Simulation summary

| Compound | Space group | System | Theory | Remark | Result | experiment |
|---|---|---|---|---|---|---|
| antifluorite Na2Se | - | - | r²SCAN+D3 | - | computed band gap 2.8 eV | - |
| TlSe-type TlInTe2 | - | - | HSE06 hybrid DFT | - | computed least direct gap 1.20 eV | - |
| Re2P | Pnma, orthorhombic | - | HSE06+D3 | - | elastic constant C33 616 GPa; elastic constant C44 269 GPa; elastic constant C66 220 GPa | - |
| CoCr2O4 spinel | - | structure from r2SCAN with a Hubbard U correction | r²SCAN+U with independent particles and HSE06's gap, at 589 nm | - | refractive index 2.20; birefringence 0.000 | - |
| BaCuSeF | P4/nmm, tetragonal | - | PBE+D3 | - | formation energy -2.1 eV per atom | - |
| ZnAs2 | P21/c | - | r²SCAN+D4 | - | formation energy -0.2 eV per atom | formation enthalpy = -7.6 kcal/mol, or -0.11 eV/atom (298 K) |
| Nb2C | Pnma, orthorhombic | - | r²SCAN-L | - | lattice constant a 10.980 Å; lattice constant b 3.095 Å; lattice constant c 4.978 Å | - |
| Tl6SeI4 | P4/mnc, tetragonal | - | optB88-vdW | - | lattice constant a 9.266 Å; lattice constant c 9.776 Å | a = 9.178, c = 9.675 Å (diffraction) |
| CsMnBr3 | P63/mmc | - | MS2 | - | spin moment of Mn 4.44 μB | ordered moment = 3.5 μB (CsNiCl3 type, for Mn, 4.5 K) |
| Sr-åkermanite (Sr2MgSi2O7) | - | - | vdW-DF-cx | - | volume 14 Å³ per atom | volume = 13.81 Å³/atom (293 K, diffraction) |
| Ag2WO4 | Pnn2 | - | PET-OMATPES (a learned potential that was trained on r²SCAN), at its own relaxed structure and not DFT's | in space group Pnnm | volume 13 Å³ per atom | - |
| AuCu3-type YPd3 | - | - | PET-OMat (a learned potential that was trained on PBE), at its own relaxed structure and not DFT's | - | volume 18 Å³ per atom | volume = 16.83 Å³/atom (diffraction) |